{"compound": "Y2Cu2B2CN", "space_group": "P4mm, No. 99", "method": "r²SCAN", "real permittivity ε′ at 633 nm": -8.2, "dielectric loss factor ε″ at 633 nm wavelength": 12}
{"compound": "Mg4RhPt3", "space_group": "I4/mmm, No. 139", "method": "r²SCAN", "average volume of magnesium atoms by Bader partitioning [Å³]": 5.0, "average volume of rhodium atoms by Bader partitioning [Å³]": 23.0, "average volume of platinum atoms by Bader partitioning [Å³]": 26.1}
{"compound": "La2Ni4IrSn3", "space_group": "P-4m2, No. 115", "method": "r²SCAN", "density [g/cm³]": 9.05}
{"compound": "Y5Sn3", "space_group": "I4/mcm, No. 140", "method": "r²SCAN", "computed energy gap [eV]": 0.00}
{"compound": "Cs3LaY2S6", "space_group": "C2/m, No. 12", "method": "r²SCAN+rVV10", "energy above the ground-state hull [meV atom⁻¹]": 8, "cohesion energy [eV atom⁻¹]": 4.99, "density [g/cm³]": 4.21}
{"compound": "CuC4N10H10Br2", "space_group": "P-1, No. 2", "method": "HSE", "computed energy gap [eV]": 3.01}
{"compound": "Pt5AgP2", "space_group": "Immm, No. 71", "method": "r²SCAN", "450 nm reflectance [%]": 48, "550 nm reflectance [%]": 52, "633 nm reflectance [%]": 52, "650 nm reflectance [%]": 52}
{"compound": "Ba5Ag4Zn", "space_group": "P4/mmm", "method": "r²SCAN", "interband ε2 averaged over 800–2500 nm": 9.3}
{"compound": "Ca2RuO4", "space_group": "Pbca, No. 61", "method": "r²SCAN", "Pugh's ratio B/G": 2.73, "longitudinal elastic wave velocity (vl) [km/s]": 6.71, "shear wave velocity [km/s]": 3.33, "vm [km/s]": 3.73, "Debye temperature (ΘD) [K]": 476, "minimum lattice thermal conductivity [W/mK]": 1.4, "experiment": "Debye temperature 400 K (orthorhombic S-Pbca layered perovskite, single crystal, calorimetric, relaxation calorimetry)"}
{"compound": "ScZr", "space_group": "C2/m, No. 12", "method": "r²SCAN", "Sc 3d orbital occupancy per atom": 1.8, "centre of gravity of the occupied Sc 3d states with respect to the Fermi energy [eV]": -1.00, "Zr 4d orbital occupancy per atom": 3.2, "centre of gravity of the occupied Zr 4d states with respect to the Fermi energy [eV]": -1.13}
{"compound": "PrPtSn", "space_group": "Pnma, No. 62", "method": "r²SCAN", "real permittivity ε′ at 633 nm": 0.45, "dielectric loss factor ε″ at 633 nm wavelength": 12}
{"compound": "NaBaLaBr6", "space_group": "P-31c, No. 163", "method": "r²SCAN+rVV10", "hole eff. mass (ab plane) [mₑ]": 16, "hole effective mass along the c axis [mₑ]": 2.1}
{"compound": "Y6CoTe2", "space_group": "Amm2, No. 38", "method": "r²SCAN+rVV10", "max. atomic-sphere spin moment ms [μ_B]": 1.27}
{"compound": "Rb3AgS2", "space_group": "R-3c", "method": "r²SCAN+rVV10", "modulus of elasticity in shear [GPa]": 7.2, "elastic modulus [GPa]": 19.4, "Poisson ratio (ν)": 0.34, "density [g/cm³]": 3.39, "B [GPa]": 20.5, "universal anisotropy": 0.37}
{"compound": "RhIrAsO6", "space_group": "P-31c, No. 163", "system": "iridium-193 Mössbauer spectra", "method": "r²SCAN", "Ir isomer shift relative to Ir metal [mm/s]": -0.86}
{"compound": "Na2PbBiCl8", "space_group": "P2/m, No. 10", "method": "r²SCAN+rVV10", "computed energy gap [eV]": 0.00}